DFT results

rigid-ion Morse (force field) predicts that tetragonal MgZn3O4 (I-42m, No. 121) (under biaxial strain of -1.5% in the (001) plane) has a volume of 11.7 Å3/atom. As measured, AlSb (F-43m) has a volume of 28.86 Å³/atom (diffraction). LDA gives wurtzite AlSb (P63mc) a volume of 28.3 Å3/atom. Experimentally, GeTe (Fm-3m) has a volume of 26.81 Å³/atom (diffraction). r2SCAN gives cubic GeTe (Fm-3m) a volume of 26.6 Å3/atom. As measured, unstrained ZnO (P63mc) has a volume of 11.90 Å³/atom (293 K, diffraction). LDA predicts that tetragonal zinc oxide (P4/mmm, No. 123) (under biaxial strain of +2.4% in the (001) plane) has a volume of 13.8 Å3/atom.